Computed values

[DFT (r2SCAN)] Rb₃As [No. 194]: volume = 43.0 Å³ per atom
[DFT (r2SCAN)] ZrTaSi [No. 62]: volume = 17.9 Å³ per atom
[DFT (r2SCAN)] RhSbSe [No. 198]: volume = 20.1 Å³ per atom
[r2SCAN+U] W₁₀O₂₉ [No. 10]: volume = 13.8 Å³ per atom [measured: volume 13.67 Å³/atom (diffraction)]
[hybrid DFT (HSE06)] La₁₆Ga₁₅AlO₄₈ [No. 148]: volume = 11.7 Å³ per atom
[r2SCAN+rVV10] Ca₄TiN₄ [No. 2]: volume = 15.5 Å³ per atom [measured: volume 15.77 Å³/atom (diffraction)]
[hybrid DFT (HSE06)] ilmenite-type LiAsO3 [R-3]: volume = 9.5 Å³ per atom [measured: volume 9.48 Å³/atom (diffraction)]
[DFT (r2SCAN)] CaMg₆Hf(BO₃)₆ [No. 148]: volume = 11.2 Å³ per atom
[DFT (r2SCAN)] MoBe₁₆Sn₇Ge₈As₃₂ [No. 81]: volume = 20.9 Å³ per atom
[r2SCANh] Zn₁₂HfGe₅O₂₄ [No. 1]: volume = 13.4 Å³ per atom
[r2SCAN+rVV10] B-Ta₂O₅: volume = 11.8 Å³ per atom [measured: Ta2O5 (Pmmm): volume 12.73 Å³/atom (diffraction)]
[hybrid DFT (HSE06)] Fe₁₅O₁₆ [No. 1]: volume = 10.4 Å³ per atom